Compound; Symmetry; System; Functional; Result; experimental value
Hf₄ZnC₂Sb; P6̄m2; point defect V_Hf⁰ (site 1 of 2), 32 atoms per supercell; r²SCAN; average DOS within approximately ±0.4 eV of the Fermi level 0.431 states/eV per atom; -
Co₂FeSi; Fm3̄m; -; optB88-vdW; "average DOS within approximately ±0.4 eV of the Fermi level 1.175 states/eV per atom; degree of spin polarisation around EF -67.40 %; largest atomic spin magnetic moment 2.697 μB"; ordered moment = 2.6 μB (L2_1 full Heusler, for Fe, 300 K, XMCD at L2)
B2 RuAl; Pm-3m; Gd substituting for Ru, 25% Gd; r2SCAN+SOC; "average DOS within approximately ±0.4 eV of the Fermi level 0.480 states/eV per atom; total magnetic moment per cell 7.567 μB; largest atomic spin magnetic moment 6.890 μB; maximum absolute local orbital moment 0.014 μB"; -
Zr₄TiC₅; C2/m; point defect Sc_Zr (site 1 of 2), 1 in every 12 substituted; PBEsol; average DOS within approximately ±0.4 eV of the Fermi level 0.188 states/eV per atom; -